DFT results

orthorhombic CsZnSbTe3 (space group Cmcm) by r2SCAN+rVV10 => V/N 35 Å^3/atom
tetragonal Cu2FeGaTe4 (space group P-4m2) by r2SCAN+rVV10 => V/N 25 Å^3/atom
monoclinic CaO2 (space group C2/c) by r2SCAN => V/N 13 Å^3/atom
triclinic BiBeF5 (space group P1) by r2SCAN+rVV10 => V/N 13 Å^3/atom
monoclinic CaIn7Sn (space group Cm) by r2SCAN => V/N 27 Å^3/atom
trigonal Ac2C2I (space group P3121) by PBEsol => V/N 25 Å^3/atom
monoclinic HfTi2S6 (space group C2/m) by r2SCAN+D4 => V/N 21 Å^3/atom
rhombohedral LiSbTeO6 (space group R3) by vdW-DF-cx => V/N 13 Å^3/atom
rhombohedral TlS (space group R-3m) by r2SCAN+rVV10 => V/N 25 Å^3/atom [lab value: TlS (I4/mcm): volume = 25.76 Å³/atom (diffraction)]
tetragonal (NO)(ClF4) (space group I4cm) by HSE06+D3 => V/N 15 Å^3/atom
spinel CuInSnS4 (space group Imma) by r2SCAN => V/N 21 Å^3/atom
orthorhombic BaCuScTe3 (space group Cmcm) by HSE06+D3 => V/N 27 Å^3/atom